When MgGeO3 (Pbca) is measured, the optical gap is 5.68 eV (polycrystal, 295 K, diffuse reflectance). We ran r²SCAN on MgGeO3 [R3c, No. 161] and found that its calculated bandgap energy is 3.58 eV.
When Ti3TaAl2 [P-6m2] is calculated with r²SCAN, the calculated bandgap energy is 0.00 eV.
When VTaO5 [Pnma, No. 62] is calculated with r2SCANh, the calculated bandgap energy is 3.40 eV.
When BeZn2Se3 [Cmc2_1, No. 36] is calculated with HSE, the calculated bandgap energy is 3.22 eV.
When RhTl [P4/mmm] is calculated with r2SCAN+rVV10, the calculated bandgap energy is 0.00 eV.
We ran r²SCAN on BaRhAl4 [Pmma] and found that its calculated bandgap energy is 0.00 eV.
We ran r2SCAN+U on MnLaSbO6 [P312, No. 149] and found that its calculated bandgap energy is 3.01 eV.
When Mo15TiFeS31 [P1, No. 1] is calculated with r²SCAN, the calculated bandgap energy is 0.00 eV.
We ran HSE on GeF2 [P2_12_12_1, No. 19] and found that its calculated bandgap energy is 5.19 eV.
We ran r²SCAN on Hf2C [R-3m, No. 166] and found that its calculated bandgap energy is 0.00 eV.
We ran HSE on YSb5O14 [P21] and found that its calculated bandgap energy is 2.62 eV.
We ran G0W0 with spin-orbit coupling on Be4CdTe5 [I-4m2, No. 119] and found that its calculated bandgap energy is 2.66 eV.